{"compound": "AlGa₄InSb₆", "space_group": "P3m1", "method": "SOGGA", "mean atomic volume [Å^3/atom]": 29.4}
{"compound": "cadmium(II) oxide", "space_group": "R3m", "method": "PET-OMAD-S (machine-learned potential)", "mean atomic volume [Å^3/atom]": 16.2, "experimental value": "CdO (Fm-3m): volume 12.94 Å³/atom (diffraction)"}
{"compound": "ScY2AlO6", "space_group": "C2/m", "method": "HSE06", "mean atomic volume [Å^3/atom]": 11.2}
{"compound": "Zn₃Hg₂Se₄Te", "space_group": "R3m", "system": "at 2 GPa", "method": "PBEsol", "mean atomic volume [Å^3/atom]": 25.1}
{"compound": "SnSiAs₂", "space_group": "I-42d", "method": "PBEsol", "mean atomic volume [Å^3/atom]": 23.1}
{"compound": "BeC2", "space_group": "P42/mnm", "method": "rVV10", "mean atomic volume [Å^3/atom]": 10.1}
{"compound": "CdGa2S4", "space_group": "P-42m", "method": "PBEsol", "mean atomic volume [Å^3/atom]": 22.1, "experimental value": "CdGa2S4 (I-4): volume 22.37 Å³/atom (diffraction)"}
{"compound": "copper trifluoride", "space_group": "C2/m", "method": "LDA", "mean atomic volume [Å^3/atom]": 11.4}
{"compound": "PtCaP", "space_group": "P6₃/mmc", "method": "PET-OMAD-S (machine-learned potential)", "mean atomic volume [Å^3/atom]": 19.5}
{"compound": "AgCu₂Ru", "space_group": "F-43m", "method": "HSE06", "mean atomic volume [Å^3/atom]": 14.5}
{"compound": "MoNb₃S₅Se₃", "space_group": "P3m1", "method": "rVV10", "mean atomic volume [Å^3/atom]": 20.8}
{"compound": "GaCdCsCl₆", "space_group": "P312", "method": "PBEsol+D3(BJ)", "mean atomic volume [Å^3/atom]": 30.0}